When Ga4TeSe2S [No. 160] (-0.75% uniaxial strain along [11-20]) is calculated with PBE+D3(BJ), the length of lattice vector a is 3.812 Å, the c lattice constant is 47.56 Å, the density is 4.987 g/cm^3, the average nearest-neighbor distance ⟨d_NN⟩ is 2.463 Å, the minimum distance from S to its nearest neighbors is 2.406 Å and the maximum first-shell bond length around sulfur is 2.415 Å.
We ran PBE on MnHgSe2 [No. 8] and found that its length of lattice vector a is 7.353 Å, its cell length b is 4.307 Å, its c lattice constant is 7.381 Å, its density is 6.225 g/cm^3, its average nearest-neighbor distance ⟨d_NN⟩ is 2.567 Å and its β (conventional cell) is 109.3 deg.
Experiment gives Pd (Fm-3m) at ambient pressure a plasma energy of 5.5 eV. We ran LAK on face-centered cubic palladium (at 10 GPa) and found that its near-Fermi-level density of states (DOS, window half-width ≈ 0.2 eV) is 2.062 states/eV per atom, its average Fermi velocity is 2.785 10⁵ m/s, its direction-averaged Drude plasma frequency is 6.992 eV and its ⟨ρλ⟩ (orientational average) is 4.859 10⁻¹⁶ Ω m².
In experiments on unstrained BiCl3 (Pna21), the volume is 27.58 Å³/atom (diffraction). We ran PBEsol on bismuth chloride [No. 221] (-1% biaxial strain in the (001) plane) and found that its V/N is 38.0 Å³/atom.
As measured, unstrained In2Ge2O7 (C2/m) has a band gap of 4.43 eV. When thortveitite-type indium germanate (+1.6% uniaxial strain along [100], other dimensions held) is calculated with HSE06@PBE, the computed E_g^dir is 3.357 eV.
When Cs4BiTaCl12 [No. 166] is calculated with MACE-MPA-0 (machine-learned potential) (remark: doubtful: it relaxed to a cell whose proportions differ from the given one's by over 8%; without LO-TO splitting), the maximum zone-center phonon frequency (no LO-TO splitting) is 337 cm⁻¹.
We ran PBEsol on AgCuAl3 [No. 10] (+0.5% uniaxial strain along [100]) and found that its V/N is 16.2 Å³/atom.
When La3Si2F [P-4m2] is calculated with r2SCAN (remark: doubtful: it includes the strain energy of another functional's geometry), the formation energy from the elements is -1.31 eV atom⁻¹.
When orthorhombic tungsten diphosphide (+2.4% uniaxial strain along [100]) is calculated with PET-OMAD-S (machine-learned potential), the energy difference ΔE with respect to the unstrained lattice is 5.727 meV per atom and the σ_uniaxial (tensile > 0) is 5.259 GPa.
When InScN2 [No. 156] (+2% biaxial strain in the (0001) plane) is calculated with GLLB-SC, the computed electronic band gap is 2.47 eV.
We ran PBE+D3(BJ) on CoZnAsCl [No. 8] (remark: not the ground state) and found that its magnetic moment per atom is 0.00 μ_B/atom.
In experiments on unstrained SrZn2N2 (P-3m1), the band gap is 1.6 eV (powder). When SrZn2N2 [No. 10] (+1.6% uniaxial strain along [100]) is calculated with PBEsol, the computed electronic band gap is 0.00 eV.
When YScInN3 [No. 44] is calculated with LDA, the lowest zone-center optical phonon frequency (negative if imaginary) is 122.1 cm⁻¹, the average high-frequency dielectric constant is 9.450 and the mean long-wavelength refractive index is 3.074.
We ran r2SCAN+rVV10 on CoPd2NiAl4 [No. 107] and found that its near-Fermi-level density of states (DOS, window half-width ≈ 0.2 eV) is 0.332 states/eV per atom, its spin polarisation near the Fermi level is -11.68 % and its maximum spin magnetic moment on a single atom is 1.357 Bohr magnetons.
We ran PBEsol on LiGaMo2O8 [No. 2] and found that its lowest zone-center optical phonon frequency (negative if imaginary) is 73.86 cm⁻¹, its average high-frequency dielectric constant is 3.837 and its mean long-wavelength refractive index is 1.959.
We ran PET-OMat-S (machine-learned potential) on Sc4InAl3N8 [C2/m] and found that its lowest zone-center optical phonon frequency (negative if imaginary) is 100.7 cm⁻¹.
We ran PBE on WSiC2 [P63mc] and found that its length of lattice vector a is 3.106 Å, its c lattice constant is 11.28 Å, its density is 8.318 g/cm^3, its average nearest-neighbor distance ⟨d_NN⟩ is 1.943 Å, its minimum distance from W to its nearest neighbors is 2.044 Å and its maximum first-shell bond length around tungsten is 2.123 Å.
We ran PBEsol on Pb2GeSiO8 [No. 35] (+0.5% biaxial strain in the (010) plane) and found that its V/N is 11.2 Å³/atom.
We ran SCAN on CoNi5Cu2Al8 [No. 65] and found that its near-Fermi-level density of states (DOS, window half-width ≈ 0.4 eV) is 0.388 states/eV per atom.
When Li2NiAs2 [No. 63] is calculated with LDA, the near-Fermi-level density of states (DOS, window half-width ≈ 0.2 eV) is 0.246 states/eV per atom.
When an atomically thin sheet of boron nitride (+1.5% biaxial strain in its plane) is calculated with MS2, the valence band maximum below the vacuum level is 5.95 eV.
We ran LDA on Ba2NbSnO6 [No. 123] and found that its formation energy from the elements is -3.06 eV atom⁻¹.
As measured, Co2FeAl (alloy, Pm-3m) has a formation enthalpy of -90 kJ/mol, or -0.2332 eV/atom (298 K, high-temperature direct synthesis calorimetry). When L21 Co2FeAl is calculated with r2SCAN+rVV10 (remark: doubtful: it includes the strain energy of another functional's geometry), the formation energy from the elements is -0.42 eV atom⁻¹.
When Ge2SSe [R-3m] is calculated with PET-OMat-S (machine-learned potential) (remark: without LO-TO splitting), the maximum zone-center phonon frequency (no LO-TO splitting) is 178 cm⁻¹.
We ran HSE06 on an atomically thin sheet of indium(I) bromide and found that its electron affinity χ is 2.38 eV.
Experiment gives unstrained PbFe0.5Nb0.5O3 (alloy, rhombohedral perovskite, R3) an ordered moment of 0.8 μB (polycrystal, for Fe, 77 K, neutron diffraction). When Pb2FeNbO6 [No. 123] (+1.6% biaxial strain in the (001) plane, other dimensions held) is calculated with r2SCAN, the near-Fermi-level density of states (DOS, window half-width ≈ 0.2 eV) is 0.094 states/eV per atom, the spin polarisation near the Fermi level is -59.61 %, the maximum spin magnetic moment on a single atom is 4.126 Bohr magnetons, the energy difference ΔE with respect to the unstrained lattice is 7.532 meV per atom and the half-trace of the in-plane stress tensor (compression negative) is 6.072 GPa.
Experimentally, MgTe (P63mc) has a band gap of 3.49 eV (β, wurtzite, direct). We ran GW (G0W0 from PBE) on wurtzite magnesium telluride and found that its computed electronic band gap is 3.69 eV.
When an atomically thin sheet of In2SbBr (on the lattice of In2SbCl) is calculated with RPBE, the electron effective mass is 0.34 m_0.
When cubic CsO4Cl [F-43m] (+0.5% uniaxial strain along [110]) is calculated with PBE, the computed electronic band gap is 5.33 eV.
We ran LDA on Al3As2Sb [No. 156] (-1% biaxial strain in the (0001) plane) and found that its V/N is 23.9 Å³/atom.
We ran PET-OMat-S (machine-learned potential) on KAuMnS2 [I-4m2] (remark: not the ground state; without LO-TO splitting) and found that its maximum zone-center phonon frequency (no LO-TO splitting) is 249 cm⁻¹.
When LaAl2B [No. 180] is calculated with PET-OMAD-S (machine-learned potential), the V/N is 18.2 Å³/atom.